First-principles data

RuAgCu2 in I-4m2 | MACE-MPA-0 (machine-learned potential) (remark: without LO-TO splitting) | highest optical phonon frequency at Γ 214 cm^-1
PtS in P42/mmc | DFT (LDA) | volume 17.9 Å³/atom [observed: volume = 18.36 Å³/atom (diffraction)]
Al3PAs2 in P3m1 | PET-OMat-S+D3(BJ) (machine-learned potential) | lowest ω_opt(Γ) (< 0 if imaginary) 61.10 cm^-1 | average lattice thermal conductivity at 300 K 50.10 W/m-K | phonon thermal conductivity κph in the plane normal to c at 300 K 55.10 W/m-K | lattice thermal conductivity parallel to c (300 K) 40.10 W/m-K | mean phonon thermal conductivity κph at 300 K, excluding phonon-isotope scattering 50.10 W/m-K
CoRhAl3 in P3m1 | DFT-PBEsol (remark: without LO-TO splitting) | highest optical phonon frequency at Γ 384 cm^-1
3C-SiC in F-43m, +2.4% uniaxial strain along [110], other dimensions held | rSCAN | reciprocal of the direction-averaged inverse hole effective mass 0.476 m_0 | E(ε) − E(0) 9.465 meV atom⁻¹ | tension-positive uniaxial stress 12.08 GPa [observed: unstrained SiC (3C, F-43m): hole mass = 0.45 m_e]
Heusler ScNi2Sn | DFT-PBEsol | mean density of states in a window of roughly ±0.2 eV centred on EF 0.634 states/eV per atom | mean Fermi velocity ⟨vF⟩ 3.759 10⁵ m/s | modulus of rigidity (Hill average) 57.69 GPa | Young's modulus (Voigt–Reuss–Hill average) 152.7 GPa | elastic stiffness coefficient c11 190.4 GPa | elastic stiffness coefficient c12 120.6 GPa
hexagonal ZnS, +0.75% biaxial strain in the (0001) plane | DFT (LDA) (remark: without LO-TO splitting) | highest optical phonon frequency at Γ 346 cm^-1 [observed: unstrained ZnS (F-43m): highest zone-centre phonon = 278 cm⁻¹ (at 16 K, by Raman scattering)]
ScInN2 in P3m1, +1.2% biaxial strain in the (0001) plane | DFT-PBEsol | elastic stiffness coefficient c33 125.9 GPa | elastic stiffness coefficient c44 54.75 GPa | E(ε) − E(0) 2.439 meV atom⁻¹ | average in-plane stress (tensile positive) 2.231 GPa | Voigt-Reuss-Hill Poisson ratio ν_VRH 0.342 | longitudinal acoustic velocity (polycrystalline average) 5.983 km/s